DFT results

Q: What does DFT-PBE give for Fe4CoPtNi4 [Pm, No. 6] (+3% (001) biaxial strain)?
A: The d_max from Ni to its first coordination shell is 2.662 angstrom and the perpendicular strain ε⊥ along the (001) normal is -1.933 %.

Q: What does revPBE give for B2 cobalt monosilicide?
A: The cell volume per atom is 10.9 A^3/atom.

Q: What does DFT-PBE give for WC-type molybdenum phosphide (-1% (0001) biaxial strain)?
A: The cell volume per atom is 14.4 A^3/atom.
Experiment gives unstrained MoP (P-6m2) a volume of 14.35 Å³/atom (diffraction).

Task: estimate the DFT-PBE result for RuPdPt2Ge4 [Pm, No. 6] (at the lattice parameters of RuPdNi2Ge4).
Answer: theoretical band gap Eg 0.00 eV

Task: estimate the DFT-PBEsol result for Ge2Sc2SeTe4 [Cm, No. 8].
Answer: E_f -0.72 eV/atom

Q: What does r2SCAN+D3(BJ) give for beta-germanium tetrabromide (under an applied pressure of 2 GPa)?
A: The theoretical band gap Eg is 3.28 eV.

Task: estimate the PBE+D3(BJ) result for InB3N4 [Pmm2, No. 25].
Answer: ρ 3.701 g/cm3, average distance from each atom to its closest neighbor 1.509 angstrom, unit cell dimension a 2.670 angstrom, b-axis length 6.516 angstrom, c 5.241 angstrom and mean distance between the indium site and the 3 closest atoms 1.913 angstrom

Task: estimate the DFT-PBEsol result for Cd3ZnSe4 [Pm, No. 6] (under an applied pressure of 2 GPa).
Answer: cell volume per atom 25.8 A^3/atom

Q: What does PET-OMAD-S (machine-learned potential) give for RbNaCO3 [P3m1, No. 156] (uniaxial strain ∥ [0001]: -0.5%)?
A: The cell volume per atom is 15.7 A^3/atom.

Q: What does optB88-vdW give for W4MoN5 [P-6m2, No. 187] (uniaxial strain ∥ [0001]: -1%)?
A: The density of states N(E) averaged over approximately EF ± 0.2 eV is 0.550 states/eV per atom.

Task: estimate the DFT-PBEsol result for AlB2-type tantalum diboride.
Answer: bulk modulus 320 GPa
In experiments on TaB2 (P6/mmm), the bulk modulus is 336.3 GPa (AlB2-type hexagonal, powder, equation of state from high-pressure X-ray diffraction).

Q: What does DFT-PBEsol give for Cs2Pb2ClBr5 [Fmm2, No. 42] (-2.4% (010) biaxial strain)?
A: The cell volume per atom is 36.8 A^3/atom.

Q: What does r2SCAN+rVV10 give for MoSeTe [R3m, No. 160]?
A: The elastic constant C33 is 43.34 GPa, the elastic constant C44 is 14.60 GPa and the Voigt-Reuss-Hill Poisson ratio ν_VRH is 0.231.

Task: estimate the DFT (LDA) result for GeSSe [P3m1].
Answer: cell volume per atom 20.0 A^3/atom

Task: estimate the vdW-DF result for SnGeS2 [Pmn21, No. 31].
Answer: bulk modulus 20 GPa

Q: What does DFT (LDA) give for copper thiochromite (CuCr2S4) [Fd-3m, No. 227] (under an applied pressure of 1.5 GPa)?
A: The theoretical band gap Eg is 0.00 eV.
In the lab, CuCr2S4 (spinel, Fd-3m) at ambient pressure shows a band gap of 0 eV (metallic, no gap).

Q: What does DFT-PBEsol give for LaPdSn [F-43m, No. 216] (remark: without LO-TO splitting)?
A: The highest optical phonon frequency at Γ is 137 1/cm.

Q: What does DFT-PBEsol give for GeSiO4 [Cmmm, No. 65] (-2% (100) biaxial strain)?
A: The strain-induced change in total energy is 16.25 meV atom⁻¹ and the mean in-plane stress (negative in compression) is -15.16 GPa.

Task: estimate the DFT-r2SCAN result for Y4P2Se3 [P-6m2, No. 187].
Answer: cell volume per atom 27.1 A^3/atom

Task: estimate the DFT-PBEsol result for Li4RuIrO6 [C2, No. 5].
Answer: magnetic moment 0.25 Bohr magnetons per atom

Q: What does MACE-MPA-0 (machine-learned potential) give for Zn4ZrP2Sb2 [P4/mmm, No. 123]?
A: The elastic constant C44 is 18.63 GPa.

Task: estimate the r2SCAN+rVV10 result for Sc2InGaO6 [R3, No. 146] (+0.5% (0001) biaxial strain).
Answer: effective mass of electrons 0.43 m_0

Task: estimate the DFT-HSE06 result for YSc2In2N5 [Imm2] (+2% biaxial strain in the (001) plane, other dimensions held).
Answer: theoretical lowest direct bandgap 2.116 eV

Q: What does DFT-PBE give for Cs2Pb2Cl3Br3 [P-4m2, No. 115] (+1% (001) biaxial strain)?
A: The effective mass of electrons is 0.26 m_0.

Q: What does WC give for SbNiO3 [R-3c]?
A: The density of states N(E) averaged over approximately EF ± 0.2 eV is 0.453 states/eV per atom.

Q: What does DFT (LDA) give for Sn2Ge2SeS2Te [Pm] (+1.6% uniaxial strain along [001])?
A: The theoretical lowest direct bandgap is 0.523 eV.

Q: What does DFT-PBEsol give for TaGe2Sb [R3m, No. 160]?
A: The ρ is 9.224 g/cm3, the average distance from each atom to its closest neighbor is 2.635 angstrom, the unit cell dimension a is 3.672 angstrom, the c is 20.72 angstrom and the mean distance between the tantalum site and the 7 closest atoms is 2.760 angstrom.

Q: What does optB88-vdW give for OsTcO6 [P4/mmm]?
A: The density of states N(E) averaged over approximately EF ± 0.2 eV is 0.315 states/eV per atom.

Task: estimate the rigid-ion Morse (force field) result for Zn2SnGeO6 [R3, No. 146].
Answer: cell volume per atom 10.4 A^3/atom

Task: estimate the GFN1-xTB (tight binding) result for Ti2VCN2 [P-3m1, No. 164] (uniaxial strain ∥ [0001]: -0.8%).
Answer: strain-induced change in total energy 0.478 meV atom⁻¹ and σ (uniaxial, tension positive) -2.434 GPa

Task: estimate the DFT (LDA) result for indium phosphate (InPO4) [Pnma, No. 62].
Answer: effective mass of electrons 0.41 m_0

Q: What does SevenNet-0 (machine-learned potential) give for monoclinic RhBi2 (+1.5% (001) biaxial strain)?
A: The strain-induced change in total energy is 3.089 meV atom⁻¹ and the mean in-plane stress (negative in compression) is 1.296 GPa.